ordered MoS₁.₇₅Se₀.₂₅ (Cm, #8); PBE+D3(BJ); calculated E_g (direct): 1.378 eV
ordered Al₁.₅Ga₀.₅O₃ (Cm, #8), (010) plane strained biaxially by +1.5%; PBEsol; calculated E_g (direct): 3.621 eV; vs experimental value: Al1.5Ga0.5O3 (alloy, R-3c): band gap = 7.88 eV (film, XPS energy-loss onset)
orthorhombic magnesium germanium nitride, under biaxial strain of -2.25% in the (001) plane, other dimensions fixed; TPSS; calculated E_g (direct): 2.916 eV; vs experimental value: MgGeN2 (Pna21): band gap = 4.28 eV (film, optical transmittance)
PbTiO₂S (P4/mmm, #123), under 2.5 GPa pressure; PBE; calculated E_g (direct): 0.238 eV
Ga₂AlSb₃ (P3m1, #156); PBE (remark: doubtful: the gap is so narrow that the bands may be crossed or inverted); calculated E_g (direct): 0.052 eV
MgCd3SSe3 (R3m), +5.4% shear strain between [1-100] and [11-20]; SCAN; calculated E_g (direct): 1.201 eV
ordered GaTe₀.₂₅Se₀.₅S₀.₂₅ (P3m1, #156), ε = +1% along [11-20], all other strain components zero; PBE0@PBE; calculated E_g (direct): 1.633 eV
Sr₂TiSnO₆ (P4/mmm, #123); PBEsol; calculated E_g (direct): 2.287 eV
trigonal tellurium (P3₁21, #152), (10-10) plane strained biaxially by +0.75%; HSE06+D3(BJ); calculated E_g (direct): 0.603 eV; vs experimental value: unstrained Te (P3121): band gap = 0.33 eV (0 K)
Na₃ScI₆ (Fm-3m, #225), under 4.5 GPa pressure; HSE06; calculated E_g (direct): 3.098 eV
mercury thiogallate (HgGa₂S₄) (Ama2, #40), (001) plane strained biaxially by -1.2%; HSE06@PBE; calculated E_g (direct): 1.630 eV; vs experimental value: unstrained HgGa2S4 (thiogallate, I-4): smallest direct gap = 2.84 eV (300 K, optical)
Sr₂CaMoO₆ (Fm-3m, #225); r2SCAN; calculated E_g (direct): 2.516 eV; vs experimental value: Sr2CaMoO6 (P21/c): optical gap = 2.7 eV (at room temperature, from the onset of optical absorption)
BaPbTi₂O₆ (Pmm2, #25), (010) plane strained biaxially by +0.8%; HSE06; calculated E_g (direct): 3.449 eV
ordered Rb₀.₅Li₁.₅O (P-3m1, #164); PBE0; calculated E_g (direct): 3.970 eV
NaBiZr₂O₆ (R3, #146), (10-10) plane strained biaxially by -1%; HSE06@PBE; calculated E_g (direct): 4.405 eV
Sc₂InN₃ (P-3m1, #164); GW (G₀W₀@PBE); calculated E_g (direct): 3.261 eV
ordered Cs₀.₅K₀.₅Cl (R-3m, #166), under 2 GPa pressure; PBE0@PBE; calculated E_g (direct): 7.414 eV
CdS (P63mc), -0.5% biaxial strain in the (10-10) plane; HSE06; calculated E_g (direct): 2.109 eV; vs experimental value: unstrained CdS (sphalerite, F-43m): band gap = 2.42 eV (298 K)
ordered W₀.₇₅Mo₀.₂₅S₀.₇₅Se₁.₂₅ (P3m1, #156), -3% [11-20] uniaxial strain; PBEsol; calculated E_g (direct): 1.401 eV
ordered YIn₀.₅Ga₀.₅S₃ (P-6m2, #187), under 6 GPa pressure; HSE06@PBE; calculated E_g (direct): 1.513 eV
GaAlO₃ (R3c, #161), under 5 GPa pressure; rev-vdW-DF2; calculated E_g (direct): 3.835 eV; vs experimental value: GaAlO3 (alloy, R-3c): band gap = 6.45 eV (film, XPS energy-loss onset)
rhombohedral aluminum carbide, (0001) plane strained biaxially by -0.8%; HSE06@PBE; calculated E_g (direct): 3.016 eV
AlGa3P4 (P-43m), -2.4% biaxial strain in the (001) plane; r2SCAN; calculated E_g (direct): 1.759 eV
Sr₄As₂O (I4/mmm, #139); r2SCANh; calculated E_g (direct): 2.128 eV